LiVF6 [C2/m]
functional: GGA-PBEsol
E_f: -2.85 eV per atom

ScZrCo4 [F-43m]
functional: PBEsol+DMFT
max. long-lived d moment (PM state): 0.246 μ_B
largest instantaneous d-electron local moment: 1.466 μ_B
quasi-particle mass in units of the bare band mass: 1.442

ZrS [P4/nmm], +1.6% biaxial strain in the (110) plane
functional: r²SCAN
strain perpendicular to the (110) plane: -0.506 %

Ba2Ag2SeTeCl2 [P4mm]
functional: GGA-PBEsol
electron effective mass m*: 0.29 m0

Na2MoBr6 [R-3], -1.5% uniaxial strain along [11-20]
functional: SOGGA
electronic DOS in a window of about ±0.2 eV centered on the Fermi energy: 0.611 states/eV per atom
spin polarization near the Fermi level: 100 %
maximum spin magnetic moment on a single atom: 1.693 μ_B

ordered Mg0.5Hg1.5La [P4/mmm]
functional: r²SCAN
electronic DOS in a window of about ±0.2 eV centered on the Fermi energy: 0.743 states/eV per atom

ordered NbW0.5Mo0.5 [P4/mmm]
functional: r²SCAN
volume: 16.8 Å3/atom

Ga2Al2P3Bi [P3m1]
functional: GFN1-xTB (tight binding)
volume: 25.1 Å3/atom

InSnSb [P3m1], on the lattice of AuSnSb
functional: HSE06
remark: doubtful
avg. Fermi velocity vF: 10.45 10⁵ m/s

Ba2CuAgCd2S5 [Cm], +0.75% biaxial strain in the (001) plane
functional: HSE06
volume: 24.3 Å3/atom

ordered Mg0.6Zn0.2Cd0.2 [Imm2], at 1.5 GPa
functional: HSEsol
volume: 20.1 Å3/atom

4H-SiC [P63mc], -2.4% biaxial strain in the (0001) plane
functional: SCAN+rVV10
volume: 9.8 Å3/atom
lab value: unstrained SiC (R3m): volume = 10.33 Å³/atom (diffraction)

Co3Ni [Pm-3m], at 4.5 GPa
functional: GGA-PBEsol
remark: without LO-TO splitting
highest-frequency Γ mode without LO–TO splitting: 272 cm^-1

ordered Mg0.5Zn0.5Se [Pmma]
functional: HSE06
calculated minimum direct band gap: 2.589 eV

AlBiO4 [Cmmm]
functional: RPA@r2SCAN
E_f: -1.86 eV per atom

Na3TaSe3S [Cm]
functional: HISS
calculated energy gap: 3.53 eV

Ag2CdSiSeTe3 [Cm], -3.6% biaxial strain in the (100) plane
functional: HSE06
first-shell Si bond distance (max.): 2.536 Å
strain perpendicular to the (100) plane: 3.188 %

BaZrS3 [Cmmm]
functional: M06
calculated minimum direct band gap: 2.279 eV
lab value: BaZrS3 (distorted perovskite, Pnma): band gap = 1.83 eV (powder, diffuse reflectance and transmittance)

ordered Cd0.2Zn0.8Se [R3m]
functional: r2SCAN+SOC
E_f: -0.81 eV per atom

K2CaI4 [C2/m]
functional: r²SCAN
volume: 42.5 Å3/atom

ZnSiS3 [R-3]
functional: PET-OMat-S+D3(BJ) (machine-learned potential)
volume: 17.6 Å3/atom

Ge2BiSbSe5 [Cm]
functional: PET-MAD-S 1.6 (machine-learned potential)
volume: 27.5 Å3/atom

MgCd2ZnSe4 [Amm2]
functional: PET-OMat-S (machine-learned potential)
lowest optical phonon frequency at Γ (imaginary shown as negative): 38.23 cm^-1
Tr(κL)/3 at 300 K: 5.445 W/(m K)
average lattice thermal conductivity of the isotopically pure crystal at 300 K: 5.585 W/(m K)

gamma′-TaCo3, +2.4% biaxial strain in the (111) plane
functional: r²SCAN
lattice parameter a: 3.643 Å
calculated density: 12.30 g/cm3
average nearest-neighbour interatomic distance: 2.545 Å
smallest first-neighbour distance of tantalum: 2.545 Å
first-shell Ta bond distance (max.): 2.607 Å
strain perpendicular to the (111) plane: -1.276 %
lab value: unstrained TaCo3 (α, Cu3Au type, Pm-3m): density = 12.25 g/cm³ (X-ray density, metastable phase, X-ray diffraction); unstrained TaCo3 (α, fcc, Pm-3m): a = 3.647 Å